Calculated properties

According to DFT-PBEsol, SrLaGaO4 (space group I4mm) (-1.5% biaxial strain in the (110) plane) (remark: doubtful) has a hole eff. mass (directional harmonic avg.) of 2.159 m_e. At the DFT-HSE06 level, a 2D slab of ScInSe2Te shows a calculated band gap of 0.86 eV. According to DFT-PBE, intermetallic YNi2Ga3 (space group #191) has a volume per atom of 16.1 Å³ per atom. At the optB88-vdW level, 1T-platinum(IV) selenide (space group #164) (+1.5% (0001) biaxial strain, out-of-plane dimension fixed) (remark: doubtful: it relaxed to a cell whose proportions differ from the given one's by over 8%) shows a DOS within ~0.2 eV of E_F of 0.186 states/eV per atom, an energy relative to the unstrained structure of 6.356 meV/atom and a half-trace of the in-plane stress tensor (compression negative) of 3.014 GPa. According to rigid-ion Morse (force field), A-type gadolinium(III) oxide (+2% isotropic strain within the (0001) plane) has a volume per atom of 15.1 Å³ per atom. Measurements on unstrained Gd2O3 (Ia-3) find a volume of 15.70 Å³/atom (diffraction). According to DFT (LDA), GaInAlN3 (gallium indium aluminum nitride) (space group #44) (in the ScInAlN3 lattice) has a CBM effective mass of 0.27 m_e. At the MACE-MPA-0 (machine-learned potential) level, intermetallic RuNiAl2 (space group #123) (+1.6% isotropic strain within the (001) plane) (remark: without LO-TO splitting) shows a maximum zone-center phonon frequency (no LO-TO splitting) of 373 cm⁻¹. At the AM05 level, BiCuSeO (space group #129) (under uniaxial strain of +0.8% in the [100] direction) shows a calculated band gap of 0.16 eV. When unstrained BiCuSeO (ZrSiCuAs type, P4/nmm) is measured, the band gap is 0.82 eV. According to DFT-r2SCAN, Ni3Si (space group Pm-3m) (remark: doubtful: it includes the strain energy of another functional's geometry) has a formation energy from the elements of -0.44 eV/atom. When it is measured, the formation enthalpy is -149.1 kJ/mol, or -0.3863 eV/atom (298 K). At the DFT-PBEsol level, TiSi2O6 (space group #5) (+1.6% (001) biaxial strain, out-of-plane dimension fixed) shows a calculated minimum vertical band gap of 4.245 eV. At the SevenNet-0 (machine-learned potential) level, LiAg2Cl6 (lithium silver chloride) (space group #150) shows an arithmetic mean of the Voigt and Reuss shear moduli of 4.06 GPa, a modulus of elasticity (Hill average) of 11.42 GPa, an elastic tensor component C11 of 26.06 GPa, an elastic tensor component C12 of 21.17 GPa, an elastic tensor component C13 of 14.94 GPa and an elastic tensor component C33 of 31.35 GPa. According to DFT (LDA), Re2SSeTe2 (space group #156) has a DOS within ~0.2 eV of E_F of 0.928 states/eV per atom. According to optB88-vdW, ordered In0.375Al0.625P (space group #8) (remark: doubtful) has a CBM effective mass of 0.36 m_e. At the PET-MAD-S 1.6 (machine-learned potential) level, PdPt2Te3 (space group Cmc21) shows a volume per atom of 22.2 Å³ per atom. At the DFT-PBE level, antifluorite dirubidium telluride shows a static dielectric constant ε_0 of 6.2. At the HSE06@PBE level, Mo2SeTe3 (space group P3m1) (+1% uniaxial strain along [11-20]) shows a calculated minimum vertical band gap of 1.402 eV.